Computed values

HSE06 predicts that Al2O7Sb2Tl2 (P-3m1, #164) has a volume per atom of 18.5 Å3/atom.
HSE06 predicts that AlSn2TaO6 (P-31c) has a ΔEf of -2.31 eV/atom.
r²SCAN, for the best-conducting or the mean polarisation predicts that ClZr (P-3m1, #164) has a lowest plasmon resonance energy (max-conductivity or avg. polarization) of 5.88 eV.
HSE06 predicts that CaIn2N2 (P63/mmc, #194) (carriers: both) has a min[E_CB2(k) − E_CB1(k)] for k near the CBM (HSE06) of 1.34 eV, a minimum vertical separation between the two lowest conduction bands near the CBM (HSE06, up to 5 eV) of 1.34 eV, a smallest principal hole effective mass (HSE06) of 0.17 m_e, a largest eigenvalue of the HSE06 hole effective mass tensor of 3.15 m_e, a valence-band DOS effective mass md* from HSE06 of 2.06 m_e and an assured hole density-of-states effective mass (HSE06) of 2.06 m_e.
an optimally tuned hybrid (PBE-based) gives AgC2O6Rh (R-3, #148) an optimally tuned αSR of 45.5 % and a spread of the Wannier function used for tuning of 0.88 Å².
r2SCAN gives HMoNbO6 (Pc, #7) a net magnetization of 0.00 μB per atom.
r2SCAN gives Li2PbTl (Fm-3m, #225) a ΔEf of -0.28 eV/atom.
r2SCAN gives ScZr2Sn (P4/mmm) a volume per atom of 22.2 Å3/atom.
r2SCAN predicts that Au2ZnZr (P4/mmm, #123) has a D_calc of 13.02 g/cm^3 and a cohesive energy of 3.95 eV/atom.
HSE06 gives ClCs2N3 (P4/mmm, #123) a calculated Eg of 5.16 eV.
r²SCAN, Reuss's bound at 300 K gives Br4Li2Mg (Pmn21, #31) a Reuss bulk modulus KR at 300 K (r2SCAN) of 9.3 GPa.
r²SCAN+rVV10 predicts that As4GeSiZn2 (P2221, #17) has a volume per atom of 21.8 Å3/atom.
r2SCAN gives HK2NbO4 (P1, #1) a D_calc of 3.53 g/cm^3, an energy relative to competing phases of 9 meV/atom and a cohesive energy of 4.99 eV/atom.
HSE06+D3 predicts that ZrSe2 (P-3m1) has a calculated smallest direct band-gap energy Eg,dir of 1.55 eV, a D_calc of 5.80 g/cm^3 and an energy relative to competing phases of -86 meV/atom. In the lab, it shows a smallest direct gap of 1.61 eV and a density of 5.48 g/cm³ (hexagonal).
r2SCAN gives Sr2OsN3 (Imm2) a plasma energy ratio ħω_p(highest)/ħω_p(middle) from the r2SCAN meta-GGA of 6.1.
PBEsol gives RuIr3B (P3m1) a volume per atom of 12.4 Å3/atom.
anisotropic Eliashberg theory in PBEsol predicts that Ra3Au (Immm) has a Tc obtained by solving the anisotropic Eliashberg equations of 0.0 K.
r2SCAN gives CaO6SrTe2 (P21/c, #14) a D_calc of 4.91 g/cm^3 and a cohesive energy of 4.64 eV/atom.
r2SCAN predicts that TiRh9 (P4/m) has a net magnetization of 0.00 μB per atom.
r²SCAN+D4 predicts that α-ZrNI (Pmmn) has an energy barrier for interlayer sliding of 3.04 meV/Å².
r²SCAN+rVV10 gives Cl2Th (P-3m1, #164) a calculated Eg of 0.00 eV.
HSE06 predicts that Br5Cs2Ge2I (Pm, #6) has a calculated smallest direct band-gap energy Eg,dir of 1.26 eV and a calculated electronic band gap Eg with SOC included of 1.21 eV.
r2SCAN gives HgNi3S2Sn (R-3m, #166) a calculated Eg of 0.00 eV.
r²SCAN+rVV10 predicts that BeCuSi2Th (I-4m2, #119) has a calculated Eg of 0.00 eV.